{"formula": "hexagonal MnNiSi", "case": "under an applied pressure of 6 GPa", "xc": "SOGGA11", "net spin moment [μB/atom]": 0.79, "measured": "MnNiSi (Pnma) at ambient pressure: saturation moment per atom = 0.773 μB (300 K, at 20 kOe)"}
{"formula": "L10 NiPt", "xc": "LDA (VWN)", "net spin moment [μB/atom]": 0.45, "measured": "Ni0.5Pt0.5 (alloy, Fm-3m): saturation moment per atom = 0.22 μB (average moment per atom)"}